DFT results

crystal & symmetry & system & experiment & method & mean atomic volume [Å^3/atom] \\
\hline
CaZn4Se5 & I-4m2 & - & - & PBEsol & 24.4 \\
RuSn2 & I4/mcm & -1.6% biaxial strain in the (100) plane & unstrained RuSn2 (I4/mcm): volume = 19.37 Å³/atom (diffraction) & PET-OMat-S (machine-learned potential) & 19.7 \\
SiSn & Amm2 & - & - & GFN1-xTB (tight binding) & 26.0 \\
InGaAl2SbAs3 & Cm & - & - & HSE06 & 20.8 \\
SrMgAg2Ga2 & P-3m1 & - & - & r2SCAN & 21.9 \\
TaZrCN & P63mc & - & - & HSE06 & 11.7 \\
monoclinic YLuGa$_2$Te$_6$ (yttrium lutetium gallium telluride) & Cm & - & - & PET-MAD-S 1.6+D3(BJ) (machine-learned potential) & 33.2 \\
tetragonal In$_2$CdSiN$_4$ & I$\bar{4}$2m & P = 10 GPa & - & HSE06 & 12.8 \\